Computed values

When orthorhombic TiVO4 (010) [Pmn2_1, No. 31] (3.7 Å thick) is calculated with HSE06+D3(BJ)-ATM, the largest atomic spin magnetic moment is 0.720 μB.
When monoclinic HfVO4 (100) [P2_1, No. 4] (14.4 Å thick) is calculated with DFT-PBEsol, the largest atomic spin magnetic moment is 1.027 μB.
When ilmenite-type MnGeO3 [R-3, No. 148] is calculated with PBEsol+U, the largest atomic spin magnetic moment is 4.607 μB. Measurements on MnGeO3 (R-3) find an ordered moment of 4.6 μB (for Mn, 4.2 K, time-of-flight neutron powder diffraction).
When spinel ZnCr2S4 is calculated with DFT-PBE, the largest atomic spin magnetic moment is 2.687 μB.